Calculated properties

We ran mTASK on rubidium chromium sulfide (RbCr5S8) (C2/m) and found that its largest spin moment on one atom is 3.412 μB.
We ran GGA-PBEsol on lead zinc selenide (PbZnSe2) (I-42d) (remark: doubtful: it relaxed to a cell whose proportions differ from the given one's by over 8%) and found that its electron effective mass is 0.32 m_e.
We ran rev-vdW-DF2 on RbHSe (P21/m) and found that its volume is 28.6 Å³/atom.
When Sb4O2S2TeSe (P-1) (P-1 order with 100% unlike pairs) is calculated with r2SCAN-L (remark: doubtful: it includes the strain energy of another functional's geometry), the energy relative to the Cm order is 1.493 meV/atom.
When C6H9N5Pd (P-1) is calculated with rVV10 (remark: doubtful), the electron effective mass is 6.32 m_e.
When TiMoTaC3 (C2/c) is calculated with DFT-LDA, the density of states within about 0.4 eV of the Fermi level is 0.401 states/eV per atom.
We ran HSE on ScS2 (C2/m) and found that its bulk modulus is 85 GPa.
We ran DFT-LDA on intermetallic Ba3Pd2Ag2 (Immm) and found that its calculated band gap is 0.00 eV.
We ran HSE on In3AlN2P2 (Pmm2) (remark: doubtful: it includes the strain energy of another functional's geometry) and found that its formation energy is -0.16 eV/atom.
We ran DFT-LDA on wurtzite cadmium oxide (+2% uniaxial strain along [11-20]) and found that its volume is 15.4 Å³/atom. Measurements on unstrained CdO (Fm-3m) find a volume of 12.95 Å³/atom (diffraction).
When ordered Mg0.5Hg0.5Se (R3m) is calculated with r2SCAN-L, the formation energy is -0.77 eV/atom.
We ran r2SCAN+D3(BJ) on strontium tin iodide (Sr2SnI6) (R-3m) (at 2 GPa) and found that its calculated band gap is 2.16 eV.
We ran r2SCAN+D3(BJ)+SOC on intermetallic SrZnIn3 (I4mm) and found that its volume is 25.3 Å³/atom.
When intermetallic TiCoIrAl (P4_222) is calculated with DFT-LDA (remark: doubtful: it includes the strain energy of another functional's geometry), the formation energy is -0.76 eV/atom.
When perovskite thallium manganese fluoride (-1% uniaxial strain along [001]) is calculated with mBJ (remark: doubtful), the hole mass (harmonic mean over directions) is 4.839 m_e.
We ran r²SCAN on Zr2SnB (R-3m) and found that its formation energy is -0.64 eV/atom.
We ran HSE on La3NdTe4Cl4 (P-1) and found that its largest spin moment on one atom is 2.881 μB.
When In4NSb3 (I222) (at 4 GPa) is calculated with GGA-PBEsol, the calculated band gap is 0.00 eV.
When chromium germanide (Cr3Ge) (Fm-3m) (-1% biaxial strain in the (111) plane) is calculated with r²SCAN, the mean in-plane stress, positive in tension is -2.209 GPa.
When Cd3STe2 (Imm2) is calculated with r²SCAN, the electron effective mass is 0.10 m_e.
When Ba4Pd4Li3CuZn4 (R3m) is calculated with HSE, the calculated band gap is 0.00 eV.
When intermetallic TiRh2Al5 (Cm) (+1.6% uniaxial strain along [001]) is calculated with r²SCAN, the volume is 14.9 Å³/atom.
We ran HSE on intermetallic Fe2MnPd (Fm-3m) (at 10 GPa) and found that its density of states within about 0.2 eV of the Fermi level is 0.493 states/eV per atom, its spin polarisation near the Fermi level is -54.01 % and its largest spin moment on one atom is 3.531 μB.
When Li3CuBr6 (R3) is calculated with GGA-PBEsol, the magnetic moment is 0.20 μB/atom.
We ran SevenNet-0 (machine-learned potential) on BaNbP2O8 (P-3m1) (remark: without LO-TO splitting) and found that its highest zone-center phonon is 1070 cm-1.
We ran HSE06+D3(BJ) on ordered SnS1.25Te0.75 (P3m1) (-2% uniaxial strain along [1-100]) and found that its density of states within about 0.4 eV of the Fermi level is 0.182 states/eV per atom.
When potassium lanthanum selenide (KLaSe2) (R-3m) is calculated with r²SCAN, the volume is 32.4 Å³/atom.
We ran r²SCAN on lanthanum oxide (LaO3) (Cmcm) and found that its formation energy is -2.34 eV/atom.
We ran r²SCAN on MgIrRuCoC (Pmmm) and found that its elastic Debye temperature is 521.4 K.
We ran r²SCAN on cadmium tungsten niobium nitride (Cd2WNbN4) (P-6m2) (at 7.5 GPa) and found that its density of states within about 0.2 eV of the Fermi level is 0.347 states/eV per atom.
When ThCr2Si2-type BaPd2As2 (I4/mmm) is calculated with HSE12s, the volume is 20.8 Å³/atom.
We ran r2SCAN+D3(BJ) on As2Se3 (arsenic triselenide) (C2/m) (at 3 GPa) and found that its electron effective mass is 0.22 m_e. Experiment gives As2Se3 (phase not stated) at ambient pressure an electron mass of 0.36 m_e.